r2SCAN meta-GGA gives Sn2Pb2SSe3 [P3m1] (at 3 GPa) a unit cell dimension a of 4.967 Å, a lattice constant c of 11.94 Å, a ρ of 5.992 g cm⁻³, a ⟨d$_{NN}$⟩ of 2.854 Å, a shortest Pb–neighbor distance in the first coordination shell of 2.868 Å and a first-shell Pb bond distance (max.) of 3.058 Å.

r2SCAN meta-GGA predicts that triclinic NaC$_9$H$_7$O$_7$ [P-1] (-1% uniaxial deformation along [001]) has a unit cell dimension a of 7.114 Å, a lattice constant c of 10.46 Å, a ρ of 1.735 g cm⁻³, a ⟨d$_{NN}$⟩ of 1.194 Å and a shortest O–neighbor distance in the first coordination shell of 0.972 Å. In experiments on NaC9H7O7 (P-1), a = 7.053, b = 7.124, c = 10.566 Å (single crystal, 296 K, single-crystal X-ray diffraction, on the paper's own axes).

r2SCAN meta-GGA gives trigonal Ta$_2$Mo$_2$CN$_3$ [P3m1] (+0.5% uniaxial deformation along [0001]) a unit cell dimension a of 2.906 Å, a lattice constant c of 11.59 Å, a ρ of 11.90 g cm⁻³, a ⟨d$_{NN}$⟩ of 2.199 Å, a shortest C–neighbor distance in the first coordination shell of 2.177 Å and a first-shell C bond distance (max.) of 2.241 Å.

HSE06+D3 predicts that trigonal Ga$_7$AlS$_8$ [P3m1] (+2% (0001) biaxial strain) has a unit cell dimension a of 3.649 Å, a lattice constant c of 31.45 Å, a ρ of 3.533 g cm⁻³, a ⟨d$_{NN}$⟩ of 2.345 Å, a shortest Al–neighbor distance in the first coordination shell of 2.327 Å and a first-shell Al bond distance (max.) of 2.504 Å.